DFT results

| Crystal | Symmetry | Case | Method | Remark | Result | measured |
|---|---|---|---|---|---|---|
| half-Heusler TiCoSb | - | - | r²SCAN+rVV10 | - | hole effective mass mh* harmonically averaged over directions 0.712 mₑ | hole mass 0.59 m_e (half-Heusler C1b, single crystal, light holes, ARPES) |
| cubic SrTiO3 | Pm-3m | - | rSCAN | - | volume per atom 11.9 Å3/atom | volume 11.91 Å³/atom (diffraction) |
| TiV2Co6Ni3 | R-3m, no. 166 | - | DFT-PBE | - | unit-cell parameter a 5.038 Å; lattice parameter c 18.39 Å | - |
| ordered SrHf0.5Zr0.5O3 | P4/mmm, no. 123 | at 20 GPa | DFT-PBEsol | - | volume per atom 12.7 Å3/atom | - |
| BaSrTi2O6 | I4mm | -2.4% biaxial strain in the (001) plane | DFT-PBEsol | doubtful | hole effective mass mh* harmonically averaged over directions 1.209 mₑ | - |
| LaTaTe | P4/nmm, no. 129 | at 4 GPa | DFT-PBE | - | volume per atom 27.6 Å3/atom | - |
| ordered Ba0.5Ca0.5HfO3 | P4/mmm, no. 123 | on the lattice of BaSrHf2O6 | DFT (r2SCAN) | - | CBM effective mass 0.50 mₑ | - |
| Sn5ZnP2BiAs | Amm2, no. 38 | - | PET-MAD-S 1.6 (machine-learned potential) | - | volume per atom 27.4 Å3/atom | - |
| Sc2In2AlN5 | R3m | - | MACE-MPA-0 (machine-learned potential) | - | volume per atom 11.5 Å3/atom | - |
| alpha-LiAlO2 | R-3m | at 12 GPa | rigid-ion Morse (force field) | - | volume per atom 7.5 Å3/atom | LiAlO2 (P41212) at ambient pressure: volume 10.52 Å³/atom (diffraction) |
| ordered In0.5Ga0.25Al0.25P | P3m1, no. 156 | - | HSE06@PBE | - | calculated minimum direct band gap 1.393 eV | - |
| Pb2SnTiO6 | R3m, no. 160 | - | PBEsol+U | - | calculated electronic band gap 2.43 eV | - |
| α-quartz SiO2 | - | +0.75% biaxial strain in the (11-20) plane | HSE03 | - | calculated minimum direct band gap 7.695 eV | unstrained SiO2 (P42/mnm): optical gap 8.75 eV (single crystal, 290 K, optical absorption threshold) |
| perovskite KNiF3 | Pm-3m, no. 221 | - | DFT (r2SCAN) | doubtful; without LO-TO splitting | highest optical phonon frequency at Γ 472 cm^-1 | highest zone-centre phonon 447.5 cm⁻¹ (infrared reflectivity fit) |
| ordered Al0.5Ga1.5O3 | Cm, no. 8 | -0.75% biaxial strain in the (001) plane | DFT-PBEsol | - | maximum distance from O to its first-shell neighbors 2.057 Å; lattice strain perpendicular to the (001) planes 0.485 % | - |
| GeSiO4 | P21/c | -1% uniaxial strain along [001] | GLLB-SC | - | hole effective mass mh* harmonically averaged over directions 1.456 mₑ | - |
| diamond-cubic Ge | - | - | PET-MAD-S 1.6 (machine-learned potential) | - | arithmetic mean of the Voigt and Reuss shear moduli 35.94 GPa; E_Hill 89.88 GPa; elastic stiffness c11 95.34 GPa; elastic stiffness c12 42.37 GPa; elastic stiffness c44 44.09 GPa; νH 0.250 | shear modulus 54.5 GPa (isotropic aggregate from single-crystal data), Young's modulus 130 GPa, C11 128.5 GPa (single crystal, 298 K, adiabatic), C12 48.23 GPa (single crystal, 298 K), C44 66.7 GPa (300 K), Poisson's ratio 0.27 (298 K) |
| ordered SnCdPI0.5Br0.5 | - | 2D form, on the lattice of Sn2Ge2P2IBr | DFT (LDA) | - | average DOS within approximately ±0.2 eV of the Fermi level 0.196 states/eV per atom | - |
| In3Ga3N4As2 | P3m1 | +2.25% uniaxial strain along [0001] | PBE+D3 | - | average DOS within approximately ±0.4 eV of the Fermi level 0.184 states/eV per atom | - |
| ordered Mg0.75Zn0.25O | Pm-3m, no. 221 | at 15 GPa | GW (G0W0@PBE) | - | calculated minimum direct band gap 6.390 eV | - |
| Tl4Au6S5 | P31m, no. 157 | - | DFT-PBEsol | - | heat of formation -0.14 eV/atom | - |
| Al7P2As5 | R3m, no. 160 | -1% biaxial strain in the (0001) plane | PET-MAD-S 1.6 (machine-learned potential) | - | volume per atom 21.9 Å3/atom | - |
| LaNbO4 | P-4m2, no. 115 | - | PET-MAD-S 1.6 (machine-learned potential) | - | volume per atom 12.5 Å3/atom | LaNbO4 (C2/c): volume 13.95 Å³/atom (diffraction) |
| ordered In0.5Ga0.5S0.75Se0.25 | P3m1, no. 156 | +1% biaxial strain in the (0001) plane | HSE06@PBE | - | calculated electronic band gap 1.39 eV | - |